Compound	Space group	Case	Method	Volume [Å³/atom]	experiment
La2FeSnO6	Fm-3m	under an applied pressure of 10 GPa	GGA-PBE	12.5	-
SrTiO3	P63/mmc	-	rigid-ion Morse (force field)	12.6	SrTiO3 (Pm-3m): volume = 11.91 Å³/atom (diffraction)
Li2TaNbO6	Amm2	at 5 GPa	GGA-PBEsol	13.1	-
luzonite-type In0.75Ga0.25As	P-43m	-	LDA	26.2	-
Ag3Hg	Pm-3m	-	GGA-PBE	18.9	-
Mn2FePt9	P4/mmm	-	GGA-PBE	15.0	-
GaAs	-	-	bond-order (force field)	22.7	volume = 22.59 Å³/atom (diffraction)
NbTa5C6	P-3m1	-	GGA-PBEsol	11.0	-
CoCu	R-3m	-	GGA-PBE	11.4	-
Ni5AuSn2	Amm2	-	GGA-PBE	14.0	-
PbZnGeS4	R3m	-	LDA	22.0	-
In3GaAl3P7	R3m	-	GFN1-xTB (tight binding)	23.6	-
Ti2NbVN4	C2/m	(001) in-plane biaxial strain of +3.6%	GGA-PBEsol	9.9	-
TiNbN2	P4/mmm	+1.5% biaxial strain in the (001) plane	GGA-PBEsol	10.4	-
NiSi	Fm-3m	-	GFN1-xTB (tight binding)	14.5	NiSi (Pnma): volume = 12.09 Å³/atom (diffraction)
LiAg3I4	C2/m	-	GFN1-xTB (tight binding)	28.1	-
rock-salt MgSe	Fm-3m	-	GGA-PBEsol	20.2	-
cubic CdS	F-43m	-	PBE+D3(BJ)	24.9	volume = 24.81 Å³/atom (diffraction)
ordered In0.8Ga0.2Sb	Imm2	uniaxial [001] strain of -2.4%	r²SCAN	33.6	-
Zr2Ir	I4/mcm	(001) in-plane biaxial strain of +0.5%	GGA-PBEsol	19.8	-
TaNbO5	Pmm2	-	GGA-PBEsol	13.8	-
Li2AgIn	F-43m	-	LDA	16.3	volume = 17.74 Å³/atom (diffraction)
HfZr3Se8	C2/m	-	GGA-PBE	22.4	-
InAl3As4	R3m	+1.6% biaxial strain in the (0001) plane	GGA-PBE	25.6	-
GeSi2O6	C2	(001) in-plane biaxial strain of -4.5%	rigid-ion Morse (force field)	12.7	-
TaWNb	Amm2	-	GGA-PBEsol	16.8	-
ScAgC2	P4/nmm	under an applied pressure of 2 GPa	PET-MAD-S 1.6 (machine-learned potential)	12.7	-
SnSi2CGe2	Cm	-	PET-MAD-S 1.6 (machine-learned potential)	18.7	-
KLaCrO3	C2	-	GGA-PBEsol	14.4	-
ordered Mg0.5Hg0.5F2	Cmmm	(100) in-plane biaxial strain of +1.6%	CHGNet 0.3.0 (machine-learned potential)	14.8	-
CdZnSn2O6	R3	-	GGA-PBE	12.7	-
AgAuCuSn	P3m1	-	PET-MAD-S 1.6 (machine-learned potential)	18.1	-